Calculated properties

| crystal | space group | method | remark | formation energy [eV/atom] | experimental value |
|---|---|---|---|---|---|
| Al6 Ga2 Mn1 | No. 189 | r2SCAN | - | -0.01 | - |
| Al1 Sn1 V6 | No. 143 | r²SCAN+D3(BJ)-ATM | - | -0.15 | - |
| C6H18B3Cl6N3Pb3 | No. 161 | rVV10 | - | -0.42 | - |
| Al2 As2 N1 Sb1 | No. 44 | GAM | - | 0.42 | - |
| C30H20OTe | No. 2 | HSE06+D3(BJ) | doubtful: it includes the strain energy of another functional's geometry | 0.04 | - |
| D0c Pt3Al | - | r2SCAN | doubtful: it includes the strain energy of another functional's geometry | -0.73 | Pt3Al (P4/mbm): formation enthalpy -280 kJ/mol (quoted from the de Boer 1988 and Pretorius 1991 compilations) |
| Cu1 Hf1 Sn1 | No. 194 | r2SCAN | - | -0.28 | - |
| Ag1 Nb1 O4 Zn1 | No. 82 | MS-B86bl | - | -1.59 | - |